First-principles data

crystal, space group, case, lab value, method, remark, result
Pb2MoWO8, I-4, -, -, HSE06@PBE, -, theoretical band gap 4.4 eV
Mg5S4Te, R-3m, "(11-20) surface, 3.8 Å film", -, RPBE, -, ionization potential 5.0 eV
Al2CS, R3m, "(11-20) face, 8.7 Å thick layer", -, DFT (r2SCAN), -, ionization potential 4.7 eV
CaTi2O5, Pmmn, "(010) face, 11.8 Å thick layer", -, DFT (PBE), -, mean distance to the nearest neighbour 1.882 Å; distance between the film's outermost nuclei 10.24 Å; shortest distance between two atoms 1.710 Å
Hf2Zr2N3, R3m, -, -, PET-MAD-S 1.6 (machine-learned potential), -, formation energy -1.7 eV per atom
Bi2Sb2S3Te2Se, Cm, -, -, DFT (LDA), -, energy of mixing from Bi2Sb2S3Te3 and Bi2Sb2S3Se3 in the Cm structure -3.356 meV/atom
SnGe3Si2N8, Pm, "Al substituting for Ge (site 2 of 3), 1 in 6", -, hybrid DFT (HSE06), doubtful, net spin moment of the cell 1 μB
wurtzite GaAs, -, "(10-10) face, 13.9 Å thick layer", "bulk GaAs (F-43m): band gap = 1.42 eV (298 K, direct)", DFT (PBE), -, theoretical smallest direct gap 0.826 eV
SrZrAl2Ge2, Imm2, "(010) face, 4.2 Å thick layer", -, PET-OMAD-S (machine-learned potential), -, surface energy 0.9 J/m²
SnCdTe2, R-3m, -, -, DFT (LDA), -, density of states within about 0.2 eV of the Fermi level 0.289 states/eV per atom; mean Fermi velocity 7.014 10⁵ m/s
W2Mo3, C2/m, -, -, EAM (force field), -, volume 16 Å³ per atom
Al2SeS, Pmn2_1, -, -, DFT (PBE), -, lattice constant a 3.748 Å; lattice constant b 9.351 Å; lattice constant c 5.799 Å
Sr4CuCoN4, C2/m, "(100) face, 6.2 Å thick layer", -, DFT (PBEsol), -, ionization potential 2.0 eV
SrZrO3, P4/mbm, -, "SrZrO3 (Pnma): bulk modulus = 157 GPa (powder, quoted from McKnight et al. and Knight and Bull)", rigid-ion Morse (force field), -, bulk modulus 163 GPa
InNa3O2, Pmmm, "Pb_In defect, 1 out of 4", -, SCAN, doubtful: it includes the strain energy of another functional's geometry, substitution energy 0.0 eV
BaCuRuAs2, I-4m2, -, -, MACE-MPA-0 (machine-learned potential), -, elastic constant C44 35.63 GPa; Poisson's ratio (Hill average) 0.308; longitudinal speed of sound in a polycrystal 3.701 km/s; transverse speed of sound in a polycrystal 1.951 km/s; elastic Debye temperature 233.5 K
WS2, P63/mmc, "sheet, 2 layers", "WS2 (R3m): ionisation energy = 5.74 eV (film, 1 layer)", r2SCAN+rVV10, -, ionization potential 5.5 eV
GaAlB2N4, P3m1, "(11-20) face, 7.2 Å thick layer", -, PET-MAD-S 1.6 (machine-learned potential), -, surface energy 0.9 J/m²
GeSnO4, Cmmm, "(010) surface, 10.0 Å film", -, HSE06@PBE, -, ionization potential 8.5 eV
AuCuSn2, P-3m1, -, -, DFT (PBEsol), -, formation energy -0.2 eV per atom
GeSiO4, Cmmm, "In_Si defect, 1 out of 4", -, PET-OMat-S (machine-learned potential), -, substitution energy 6.0 eV
RuNiSi4, -, "slab model of the (101) surface, film thickness ~13 Å, {111}-oriented with respect to the parent cubic axes, Al in place of the outermost Si", -, vdW-DF-cx, -, theoretical band gap 0.0 eV
GeSi5C6, P3m1, "neutral H_i defect, 48-atom supercell", -, DFT (PBE), -, largest shift of a host atom 0.616 Å
Cd2Zn2TeSe3, R3m, -, -, PBE+D3(BJ), doubtful: it includes the strain energy of another functional's geometry, formation energy -0.5 eV per atom